Crystal	Symmetry	System	Functional	Remark	Result	measured
Sb8Te3	C2/m	I substituting for Te (6-fold site), 1 in 9	DFT (LDA)	doubtful: it includes the strain energy of another functional's geometry	energy of substitution -0.50 eV	-
LiNbO3-type MgTiO3	R3c	-	DFT-HSE06	-	mean atomic volume 10.1 Å³ per atom	MgTiO3 (R-3): volume = 10.25 Å³/atom (diffraction)
rubidium calcium trichloride(101) slab	#127	8.7 Å thick film	DFT-PBEsol	-	E_surf 0.32 J m⁻²	-
SiO2	C2/m	As substituting for Si (site 1 of 3), 1 in 12	DFT-HSE06	-	cell parameter a 10.28 Å; unit cell dimension b 15.14 Å; cell length c 8.954 Å; mean dopant–neighbour distance over the 4 closest atoms 1.792 Å; atomic volume change ΔΩ/Ω0 -1.210 %	-
zinc telluride(100) slab	#136	18.5 Å thick film	DFT (LDA)	-	E_vac − E_CBM 4.16 eV	ZnTe (zincblende, F-43m): electron affinity = 3.53 eV (300 K)
cobalt monoselenide	#166	two-dimensional (2D) nanosheet, 1L	DFT-HSE06	doubtful: it includes the strain energy of another functional's geometry	formation energy per atom 0.18 eV per atom	-
Ga10NiCoSc2	#123	neutral Ga antisite on the Sc site (GaSc), 28-atom cell, μi = μi(pure element)	r2SCAN+SOC	-	formation energy E_f 3.56 eV	-
Pd3La3Ge	-	slab model of the (010) surface, ca. 9 Å thick, in the ordered crystal's own setting, outermost La sites occupied by Lu	DFT-HSE06	-	DOS near EF (about ±0.2 eV) 0.518 states/eV per atom	-
InPt2Y2	#127	-	r2SCAN+SOC	-	mean atomic volume 21.9 Å³ per atom	-
Sc3RuGa2Al3	P-62m	(10-10) surface, 17.2 Å film	DFT-PBEsol	-	E_surf 1.71 J m⁻²	-
MgZnSSe	Pm	-	DFT-r2SCAN	-	mean atomic volume 22.7 Å³ per atom	-
InAg5Au6(001) slab	#71	6.1 Å thick film	DFT-PBEsol	doubtful	work function φ 4.84 eV	-
Zn3HgCd2S6	#156	Sb incorporated on the S sublattice (SbS) (next to 1 Hg and 3 Zn), 1 of 18 replaced	RS-DDH	doubtful: the k-mesh, or the interpolation on it, may be too coarse	calculated maximum bandgap in the neighbourhood of the Fermi energy 1.232 eV	-
OsKOBr4	#12	-	HSE06+D3(BJ)	-	total magnetic moment per atom 0.14 Bohr magnetons per atom	-
Sn6Cu3Co(001) slab	#14	13.7 Å thick film	DFT-HSE06	-	work function φ 4.29 eV	-
Bi2Ti2O7	C2/m	(110) surface, 11.2 Å film	DFT (LDA)	-	E_vac − E_CBM 4.22 eV	-